Simulation summary

Crystal & Space group & System & Method & Result & expt. \\
\hline
wurtzite beryllium monoxide & - & pressure: 12 GPa & PET-OMAD-S (machine-learned potential) & elastic stiffness constant C$_{44}$ 129.1 GPa; Poisson's ratio from the Hill-averaged bulk and shear moduli 0.253; aggregate compressional wave velocity V$_{P}$ 12.12 km s⁻¹; polycrystalline shear wave velocity 6.965 km s⁻¹; Debye temperature Θ$_{D}$ from the average sound velocity 1232 K & BeO (P63mc) at ambient pressure: C44 = 147.7 GPa (single crystal, 300 K), Poisson's ratio = 0.26 (ceramic, 99.5% BeO), longitudinal speed of sound = 11910 m/s (porosity 0.006), transverse speed of sound = 7059 m/s, or 7.059 km/s (ceramic, 99.5% pure, density 2.86 g/cm3, goniometric acoustic velocity), Debye temperature = 1173 K \\
Hf$_{3}$TaB$_{8}$ & P6/mmm, no. 191 & - & PET-OMAD-S (machine-learned potential) & elastic stiffness constant C$_{44}$ 228.3 GPa; maximum zone-centre phonon frequency ω$_{max}$ of the modelled cell 780.5 cm-1; energy of mixing ΔE$_{mix}$ (reference states: HfB$_{2}$ and TaB$_{2}$, both in space group P6/mmm) -14.12 meV per atom; Poisson's ratio from the Hill-averaged bulk and shear moduli 0.156; aggregate compressional wave velocity V$_{P}$ 6.580 km s⁻¹; polycrystalline shear wave velocity 4.200 km s⁻¹ & - \\
ZrV$_{2}$C$_{3}$ & I4/mmm, no. 139 & - & PET-OMat-S (machine-learned potential) & elastic stiffness constant C$_{44}$ 135.9 GPa; Poisson's ratio from the Hill-averaged bulk and shear moduli 0.234; aggregate compressional wave velocity V$_{P}$ 8.605 km s⁻¹; polycrystalline shear wave velocity 5.071 km s⁻¹; Debye temperature Θ$_{D}$ from the average sound velocity 764.2 K & - \\
chalcopyrite copper gallium ditelluride & - & - & PBEsol & elastic stiffness constant C$_{44}$ 35.31 GPa; maximum zone-centre phonon frequency ω$_{max}$ of the modelled cell 205.4 cm-1; Poisson's ratio from the Hill-averaged bulk and shear moduli 0.296; aggregate compressional wave velocity V$_{P}$ 3.905 km s⁻¹; polycrystalline shear wave velocity 2.102 km s⁻¹; Debye temperature Θ$_{D}$ from the average sound velocity 233.4 K & longitudinal speed of sound = 3.817 km/s, transverse speed of sound = 2.072 km/s, Debye temperature = 182 K (chalcopyrite) \\
TaMo$_{2}$ & I4/mmm, no. 139 & - & EAM (force field) & elastic stiffness constant C$_{44}$ 103.5 GPa; Poisson's ratio from the Hill-averaged bulk and shear moduli 0.316; aggregate compressional wave velocity V$_{P}$ 5.417 km s⁻¹; polycrystalline shear wave velocity 2.812 km s⁻¹; Debye temperature Θ$_{D}$ from the average sound velocity 369.5 K & - \\
HfTiN$_{2}$ & R3m, no. 160 & - & PET-MAD-S 1.6 (machine-learned potential) & elastic stiffness constant C$_{44}$ 72.34 GPa; Poisson's ratio from the Hill-averaged bulk and shear moduli 0.320; aggregate compressional wave velocity V$_{P}$ 6.040 km s⁻¹; polycrystalline shear wave velocity 3.111 km s⁻¹; Debye temperature Θ$_{D}$ from the average sound velocity 437.6 K & - \\
ε-titanium(II) hydride & - & pressure: 12 GPa & PET-OMAD-S (machine-learned potential) & elastic stiffness constant C$_{44}$ 31.33 GPa; Poisson's ratio from the Hill-averaged bulk and shear moduli 0.411; aggregate compressional wave velocity V$_{P}$ 7.270 km s⁻¹; polycrystalline shear wave velocity 2.819 km s⁻¹; Debye temperature Θ$_{D}$ from the average sound velocity 511.0 K & - \\
In$_{3}$P$_{2}$N & I-4m2, no. 119 & - & PET-OMAD-S (machine-learned potential) & elastic stiffness constant C$_{44}$ 42.99 GPa; Poisson's ratio from the Hill-averaged bulk and shear moduli 0.314; estimated Vickers hardness (empirical correlation) 5.234 GPa; aggregate compressional wave velocity V$_{P}$ 4.880 km s⁻¹; polycrystalline shear wave velocity 2.542 km s⁻¹; Debye temperature Θ$_{D}$ from the average sound velocity 303.7 K & - \\
Heusler HfNi$_{2}$Sn & - & - & PBEsol & elastic stiffness constant C$_{44}$ 83.24 GPa; Poisson's ratio from the Hill-averaged bulk and shear moduli 0.355; aggregate compressional wave velocity V$_{P}$ 4.607 km s⁻¹; polycrystalline shear wave velocity 2.183 km s⁻¹; Debye temperature Θ$_{D}$ from the average sound velocity 297.6 K & Debye temperature = 280 K (calorimetric, low-temperature specific heat) \\
yttrium monotelluride & P-6m2, no. 187 & - & PET-OMAD-S (machine-learned potential) & elastic stiffness constant C$_{44}$ 54.27 GPa; Poisson's ratio from the Hill-averaged bulk and shear moduli 0.233; aggregate compressional wave velocity V$_{P}$ 4.338 km s⁻¹; polycrystalline shear wave velocity 2.561 km s⁻¹; Debye temperature Θ$_{D}$ from the average sound velocity 277.2 K & - \\
α-copper(I) gallium oxide & - & pressure: 10 GPa & PET-OMAD-S (machine-learned potential) & elastic stiffness constant C$_{44}$ 15.75 GPa; Poisson's ratio from the Hill-averaged bulk and shear moduli 0.382 & - \\
TiMo3 & P4/mmm & - & PET-OMat-S (machine-learned potential) & elastic stiffness constant C$_{44}$ 31.71 GPa; Poisson's ratio from the Hill-averaged bulk and shear moduli 0.391; aggregate compressional wave velocity V$_{P}$ 5.576 km s⁻¹; polycrystalline shear wave velocity 2.362 km s⁻¹; Debye temperature Θ$_{D}$ from the average sound velocity 317.4 K & - \\
wurtzite InN & P63mc & -1.2% biaxial strain in the (0001) plane & PBEsol & elastic stiffness constant C$_{44}$ 45.68 GPa; strain-induced change in total energy 3.826 meV per atom; mean in-plane stress (negative in compression) -3.130 GPa; Poisson's ratio from the Hill-averaged bulk and shear moduli 0.336; aggregate compressional wave velocity V$_{P}$ 5.546 km s⁻¹; polycrystalline shear wave velocity 2.755 km s⁻¹ & InN (P63mc): C44 = 55 GPa (film, grazing-incidence inelastic x-ray scattering) \\
CdZnSe2 & R3m & - & PET-OMAD-S (machine-learned potential) & elastic stiffness constant C$_{44}$ 18.29 GPa; Poisson's ratio from the Hill-averaged bulk and shear moduli 0.333; aggregate compressional wave velocity V$_{P}$ 3.872 km s⁻¹; polycrystalline shear wave velocity 1.939 km s⁻¹; Debye temperature Θ$_{D}$ from the average sound velocity 220.9 K & - \\
HgZnS$_{2}$ & P3m1, no. 156 & - & Stillinger-Weber (force field) & elastic stiffness constant C$_{44}$ 22.94 GPa; Poisson's ratio from the Hill-averaged bulk and shear moduli 0.354; aggregate compressional wave velocity V$_{P}$ 4.499 km s⁻¹; polycrystalline shear wave velocity 2.139 km s⁻¹; Debye temperature Θ$_{D}$ from the average sound velocity 254.5 K & - \\
B3 zinc monoxide & - & - & PBEsol & elastic stiffness constant C$_{44}$ 63.01 GPa; Poisson's ratio from the Hill-averaged bulk and shear moduli 0.379; aggregate compressional wave velocity V$_{P}$ 5.886 km s⁻¹; polycrystalline shear wave velocity 2.603 km s⁻¹; Debye temperature Θ$_{D}$ from the average sound velocity 384.3 K & ZnO (P63mc): Poisson's ratio = 0.34, longitudinal speed of sound = 6.37 km/s (303 K), transverse speed of sound = 2.86 km/s (298 K), Debye temperature = 419 K (298 K, from elastic constants, sound velocities) \\